- CuPt4 [I4/m], +0.8% biaxial strain in the (001) plane: GGA-PBEsol computed band gap 0.00 eV
- AsSb3Se4Te2 [R3m]: r²SCAN+rVV10 hole mass (harmonic mean over directions) 0.258 m_e
- CaO, +0.8% uniaxial strain along [110]: r²SCAN (remark: without LO-TO splitting) top optical phonon 289 cm-1; vs experimental value: unstrained CaO (Fm-3m): highest zone-centre phonon 295 cm⁻¹ (infrared dielectric response)
- Cs2SI3ClBr2 [Fmm2]: r²SCAN mean electron mass 0.38 m_e
- wurtz-kesterite Cu2ZnSiS4, +1.2% biaxial strain in the (100) plane: GGA-PBEsol (remark: without LO-TO splitting) top optical phonon 496 cm-1
- CaMgZnAl [F-43m], at 4.5 GPa: LDA density of states within about 0.2 eV of the Fermi level 0.283 states/eV per atom, mean Fermi velocity 9.316 10⁵ m/s
- Hf4TaW3Si4 [I-42m]: r²SCAN density of states within about 0.4 eV of the Fermi level 0.447 states/eV per atom
- Nb3Rh [Fm-3m]: MS2 volume 16.5 Å³/atom; vs experimental value: Nb3Rh (Pm-3n): volume 16.73 Å³/atom (diffraction)
- moganite (SiO2), +1.5% biaxial strain in the (010) plane: MACE-MPA-0 (machine-learned potential) volume 14.2 Å³/atom; vs experimental value: unstrained SiO2 (C2/c): volume 12.67 Å³/atom (298 K, diffraction)
- CaAgSeCl [R-3m]: LDA (remark: without LO-TO splitting) top optical phonon 255 cm-1
- BaCu2GeS3Se [P1], +1% biaxial strain in the (100) plane: rVV10 computed band gap 0.88 eV
- Li2BaMg2Ga2 [R-3m], on the lattice of Li2BaMg2Si2: GGA-PBEsol resistivity from phonons at 300 K (in the basal plane) 42.73 μΩ cm, resistivity from phonons at 300 K (along c) 120.2 μΩ cm, electron-phonon coupling constant λ 0.833, electrons' mean free path at 300 K 3.457 nm
- Ca4Po3Te [Pm-3m]: AK13 mean electronic relative permittivity 6.000, long-wavelength refractive index (mean over directions) 2.449, birefringence (extraordinary less ordinary index) 0.000
- MnAlH6 [R-3]: HSE03 (remark: doubtful: it relaxed to a cell whose proportions differ from the given one's by over 8%) density of states within about 0.2 eV of the Fermi level 0.070 states/eV per atom, spin polarisation near the Fermi level 100 %, largest spin moment on one atom 3.460 μB
- HfTi2PtAu2Al3 [Amm2]: r²SCAN+SOC energy of formation -0.78 eV/atom
- ordered HfTe0.5Se1.5 [Cm]: PET-OMat-S (machine-learned potential) (remark: doubtful: it includes the strain energy of another functional's geometry) energy of formation -1.21 eV/atom
- CaCuPN [P4/nmm]: HSE03 density of states within about 0.2 eV of the Fermi level 0.171 states/eV per atom
- BaPdSn [P6_3/mmc]: HSE computed band gap 0.00 eV
- La2NbVO8 [I-4m2]: GGA-PBEsol static permittivity 12.4
- TiNbWRu [Pmmm]: AM05 computed band gap 0.00 eV
- LaPt3P [P4mm]: PET-MAD-S 1.6 (machine-learned potential) volume 18.5 Å³/atom
- Hf2PdSi2 [Immm]: PET-OMat-S (machine-learned potential) lowest optical phonon at the zone centre (negative if imaginary) 90.56 cm⁻¹
- Mg4VO5 [I4/m]: GGA-PBEsol (remark: not the ground state) mean electron mass 0.35 m_e
- ScPd4AlGa2 [P4/mmm]: GGA-PBEsol density of states within about 0.2 eV of the Fermi level 0.430 states/eV per atom, shear modulus (Hill average) 41.13 GPa, Young's modulus (Hill average) 113.4 GPa, elastic constant C11 235.5 GPa, elastic constant C12 86.56 GPa, elastic constant C13 146.7 GPa
- Ta2Ni4Al3Ge3 [I4/mmm]: r²SCAN+rVV10 energy of formation -0.28 eV/atom
- CaThI2Br4 [C2]: rev-vdW-DF2 mean electron mass 1.27 m_e
- SnSe [I4/mmm], at 2 GPa: optB88-vdW density of states within about 0.2 eV of the Fermi level 0.142 states/eV per atom
- Ti2NAs [P63/mmc]: PET-OMat-S (machine-learned potential) bulk modulus 178 GPa
- TaW4Ru [P-3m1]: WC density of states within about 0.2 eV of the Fermi level 0.795 states/eV per atom
- ordered Ga0.5Al1.5NP [Pm], +4.5% uniaxial strain along [001]: evGW@r²SCAN computed smallest direct gap 2.020 eV
- Ta2Co [I4/mcm]: HSE03 volume 15.3 Å³/atom; vs experimental value: volume 15.49 Å³/atom (diffraction)
- CuAlSn2O6 [R3], at 8 GPa: SOGGA volume 10.4 Å³/atom